{"formula": "K4ZnBiAs", "sg": "R3m", "case": "+1% biaxial strain in the (10-10) plane", "xc": "DFT-PBE", "remark": "without LO-TO splitting", "top optical phonon [cm⁻¹]": 282}
{"formula": "MnFe2CoNi8", "sg": "Pmm2, #25", "xc": "DFT-r2SCAN", "density of states within about 0.4 eV of the Fermi level [states/eV per atom]": 0.555, "spin polarisation near the Fermi level [%]": -41.23, "largest spin moment on one atom [μB]": 3.613}
{"formula": "tin(IV) sulfide (SnS2)", "case": "ultrathin sheet", "xc": "DFT (LDA)", "electron affinity [eV]": 5.52}
{"formula": "PtPdNi2Ge4", "sg": "Pm, #6", "xc": "DFT-PBEsol", "density of states within about 0.2 eV of the Fermi level [states/eV per atom]": 0.305}
{"formula": "HfTi3VN5", "sg": "R3m, #160", "xc": "SevenNet-l3i5 (machine-learned potential)", "volume [Å³ per atom]": 9.8}
{"formula": "α′-Ag3In", "xc": "DFT-PBE", "shear modulus (Hill average) [GPa]": 20.60, "Young's modulus (Hill average) [GPa]": 56.86, "elastic constant C11 [GPa]": 91.59, "elastic constant C12 [GPa]": 73.08, "elastic constant C44 [GPa]": 34.90, "Poisson's ratio (Hill average)": 0.380, "lab value": "Ag3In (alloy, P63/mmc): Young's modulus 82.3 GPa (303 K, nanoindentation)"}
{"formula": "In3GaS6", "sg": "R3", "case": "+0.75% uniaxial strain along [11-20]", "xc": "PET-OMAD-S+D3(BJ) (machine-learned potential)", "energy relative to the unstrained cell [meV/atom]": 0.317, "uniaxial stress, positive in tension [GPa]": 0.663}
{"formula": "TaCoNiSi2", "sg": "I-4m2, #119", "xc": "DFT-PBEsol", "density of states within about 0.2 eV of the Fermi level [states/eV per atom]": 0.643, "Drude plasma energy (mean over directions) [eV]": 1.982, "Drude plasma energy (in the basal plane) [eV]": 2.133, "Drude plasma energy (along c) [eV]": 1.641, "resistivity times mean free path, ρλ (mean over directions) [10⁻¹⁶ Ω m²]": 29.15, "resistivity times mean free path, ρλ (in the basal plane) [10⁻¹⁶ Ω m²]": 24.56}